GGA-PBEsol predicts that CdS (space group P3m1) ((0001) biaxial strain, ε∥ = +3%, ε⊥ = 0) has a hole mass (harmonic mean over directions) of 0.295 m_e, an energy relative to the unstrained cell of 17.00 meV/atom and a mean in-plane stress, positive in tension of 3.735 GPa. In experiments on unstrained CdS (wurtzite, P63mc), the hole mass is 0.8 m_e.
r²SCAN predicts that ScTlS2 (space group P63/mmc) ([0001]–[1-100] shear strain: +1.8%) has a hole mass (harmonic mean over directions) of 0.349 m_e, an energy relative to the unstrained cell of 0.629 meV/atom and a shear stress of 0.480 GPa.
rev-vdW-DF2 predicts that Sn3CdO4 (space group C2/m) (biaxially strained by +2.4% in the (001) plane) has a longest distance from Sn to its first shell of neighbours of 2.484 Å and a strain normal to the (001) plane of -2.159 %.
LAK predicts that Hf2CSi (space group Imm2) has a calculated band gap of 0.00 eV.
SevenNet-0 (machine-learned potential) gives CsCuO (space group Cmcm) a volume of 27.3 Å³ per atom. As measured, it has a volume of 25.60 Å³/atom (diffraction).
GGA-PBEsol gives ZrTaTi2Si4 (space group Cmmm) ([100] axis strained uniaxially by -1%) a volume of 15.3 Å³ per atom.
HSE gives In4AsP3 (space group P-43m) a calculated band gap of 0.78 eV.
GGA-PBE predicts that Mg3GaAlO6 (space group R3m) (remark: doubtful) has a hole mass (harmonic mean over directions) of 3.401 m_e.
GGA-PBE gives Cs2FI (space group R-3m) a lowest optical phonon at the zone centre (negative if imaginary) of 38.39 cm⁻¹ and a mean electronic relative permittivity of 2.690.
PBE0 gives quartz (SiO2) (space group P3221) a calculated band gap of 8.42 eV. Experimentally, SiO2 (P3221) has a band gap of 8.9 eV (α-quartz).
Stillinger-Weber (force field) predicts that CdZnSeTe (space group R3m) (+1.5% uniaxial strain along [1-100], other dimensions held) has a lowest optical phonon at the zone centre (negative if imaginary) of 68.51 cm⁻¹.
GGA-PBE gives TiMo2SnS8 (space group C2/m) ([100] axis strained uniaxially by +0.75%) a density of states within about 0.4 eV of the Fermi level of 0.468 states/eV per atom.
r²SCAN gives ZrTa2Si6 (space group C222) (biaxially strained by -1.6% in the (010) plane) a lattice constant a of 4.791 Å, a lattice constant b of 8.410 Å, a lattice constant c of 6.554 Å, a density of 7.818 g/cm³, a mean distance to the nearest neighbour of 2.559 Å and a shortest distance from Zr to its first shell of neighbours of 2.632 Å.
optB88-vdW gives hexagonal WS2 (biaxially strained by -1.5% in the (0001) plane) a calculated smallest direct gap of 1.940 eV. Experimentally, unstrained WS2 (P63/mmc) has a smallest direct gap of 1.98 eV (300 K, A exciton transition energy, exciton binding not added).
GGA-PBE predicts that Fe3Co5B4 (space group Amm2) (+3% strain along the [010] axis, no transverse cell relaxation) has a density of states within about 0.4 eV of the Fermi level of 0.889 states/eV per atom, a spin polarisation near the Fermi level of -41.69 %, a largest spin moment on one atom of 2.236 μB and a uniaxial stress, positive in tension of 9.409 GPa.
GGA-PBEsol gives AlB3N3P (space group Cm) (biaxially strained by +3% in the (001) plane) an energy relative to the unstrained cell of 19.30 meV/atom and a mean in-plane stress, positive in tension of 10.16 GPa.
PBE+SOC gives an atomically thin sheet of TiSnS4 (in the unit cell of TiSnSe4) an ionization potential of 6.47 eV.
PBE+D3(BJ) gives Sn2S3Se (space group Cm) (Cm atomic arrangement with 38% mixed pairs) a calculated band gap of 0.79 eV.
GGA-PBEsol predicts that an atomically thin sheet of FeTe has a net magnetic moment of 0.97 μB per atom.
GW (G0W0 from PBE) gives ZrSe2 (space group P21/c) a calculated band gap of 0.93 eV. When ZrSe2 (P-3m1) is measured, the band gap is 1.12 eV (single crystal, optical absorption).
PBE+D3(BJ) gives PdNb2S3Se3 (space group Cm) ([010] axis strained uniaxially by +1.6%) a density of states within about 0.2 eV of the Fermi level of 0.168 states/eV per atom, an energy relative to the unstrained cell of 2.257 meV/atom and a uniaxial stress, positive in tension of 2.506 GPa.
HSE06@PBE gives an atomically thin sheet of Mo2S3Se (-2.4% in-plane biaxial strain) a calculated smallest direct gap of 2.223 eV.
GGA-PBEsol gives Mn5Si3 (space group P63/mcm) (-3% biaxial strain in the (0001) plane) a volume of 10.5 Å³ per atom. Experiment gives unstrained Mn5Si3 (P63/mcm) a volume of 12.44 Å³/atom (diffraction).
GGA-PBE gives Ta6CN2 (space group P312) a bulk modulus of 280 GPa.
GFN1-xTB (tight binding) gives InGa2N3 (space group P3m1) a volume of 14.2 Å³ per atom.
GFN1-xTB (tight binding) gives SnCSi6 (space group R3m) a lowest optical phonon at the zone centre (negative if imaginary) of 67.66 cm⁻¹.
GGA-PBE gives PdNi3GeSi (space group Pmma) (at 1.5 GPa) a density of states within about 0.4 eV of the Fermi level of 0.572 states/eV per atom.
HSE06@PBE predicts that WMo3S4Te4 (space group Pm) (biaxially strained by -3% in the (001) plane) has a calculated smallest direct gap of 1.318 eV.
MACE-MPA-0+D3(BJ) (machine-learned potential) gives SnSi2CO8 (space group C2) a formation energy of -2.08 eV per atom.
GGA-PBEsol gives Cd3Mg4O7 (space group Imm2) a volume of 13.6 Å³ per atom.
PBE0@PBE gives Na4SnO3 (space group Cc) ((100) biaxial strain, ε∥ = -2.4%, ε⊥ = 0) a calculated smallest direct gap of 3.590 eV.
GGA-PBE gives Li2Ag (space group P6/mmm) (in the unit cell of Li2Pd) a density of states within about 0.2 eV of the Fermi level of 0.334 states/eV per atom and a mean Fermi velocity of 7.598 10⁵ m/s.